Calculated properties

Q: What does DFT-HSE06 give for gahnite (zinc aluminate) (under uniaxial strain of -1% in the [110] direction)?
A: The V/N is 9.4 Å^3/atom.
Experimentally, unstrained ZnAl2O4 (Fd-3m) has a volume of 9.44 Å³/atom (diffraction).

Q: What does DFT-r2SCAN give for PbSn4HgSe6 in P2/m?
A: The electronic DOS in a window of about ±0.4 eV centered on the Fermi energy is 0.223 states/eV per atom.